formula, space group, case, method, calculated E_g^dir [eV], lab value
MgCd2ZnO4, P3m1, -, HSE06@PBE, 1.453, -
TiO2-II, -, biaxially strained by -1.5% in the (100) plane, PBE, 2.620, "unstrained TiO2 (anatase, I41/amd): smallest direct gap 3.98 eV (experiment quoted from earlier work)"